Calculated properties

| crystal | space group | case | theory | remark | result | lab value |
|---|---|---|---|---|---|---|
| SnAuCu | - | slab cut parallel to the (001) plane, film thickness ~13 Å | DFT-PBEsol | - | WF 4.61 eV | - |
| β-AlGaO3(100) surface | - | 17.9 Å thin film | DFT-PBEsol | - | computed min. direct gap 3.072 eV | AlGaO3 (alloy, R-3c): band gap 6.45 eV (film, XPS energy-loss onset) |
| palladium monosilicide (PdSi) | P2_13, No. 198 | - | DFT-PBEsol | - | D(E) averaged from about 0.4 eV below to about 0.4 eV above E_F 0.380 states/eV per atom | - |
| CaZnF4 | I41/a | (001) surface, 11.2 Å film | HSE06@PBE | - | electron affinity 3.01 eV | - |
| gallium antimonide (GaSb) | P3m1, No. 156 | neutral Sb monovacancy, periodic cell with 36 atoms | DFT-r2SCAN | - | mean outward displacement of first-shell atoms from the defect site -0.224 Å; largest atomic shift in the host crystal 0.563 Å | - |
| GeSi7 | Pm | neutral Ge vacancy, 32-atom cell | DFT-PBEsol | doubtful | net μ_spin per cell 0.222 μ_B; maximum local spin moment 0.042 μ_B | - |
| La2SbF2Cl | P4mm | neutral F vacancy, 24-atom cell | revPBE+D3(BJ) | - | net μ_spin per cell 1 μ_B; maximum local spin moment 0.057 μ_B | - |
| NbTaHfC3 | P3m1, No. 156 | - | DFT-r2SCAN | - | length of lattice vector a 3.202 Å; c 7.820 Å | - |
| InSi26C27 | F-43m, No. 216 | - | DFT (LDA) | doubtful: the moment doesn't fit the electron count, so bands are partly filled on this k-mesh | maximum local spin moment 0.081 μ_B | - |
| NbCu3Se2S2 | Cmm2, No. 35 | - | r²SCAN+D3(BJ)-ATM | - | atomic volume 21.2 Å³/atom | - |
| Nb2GeS(010) surface | Imm2, No. 44 | 3.5 Å thin film | DFT-PBE | - | computed E_gap 0.00 eV | - |
| W5Ge3 | P6_3/mcm, No. 193 | neutral Ge monovacancy, 32-atom simulation cell, Ge-rich chemical potentials | DFT-r2SCAN | - | energy of formation 0.83 eV | - |
| Ga2InP3(010) surface | Imm2, No. 44 | 17.7 Å thin film | optB88-vdW | - | VBM depth below vacuum 5.27 eV | - |
| Sc3Sb5Te12 | - | 2D slab | HSEsol | doubtful: it includes the strain energy of another functional's geometry | mixing energy relative to isostructural Sc2Te3 and Sb2Te3 sheets -11.18 meV/atom | - |
| Ag6AsPS8 | Pm, No. 6 | - | DFT-PBEsol | - | atomic volume 21.2 Å³/atom | - |
| NaLi2H3 | P-3m1 | (10-10) surface, 10.5 Å film | DFT-PBEsol | - | VBM depth below vacuum 3.48 eV | - |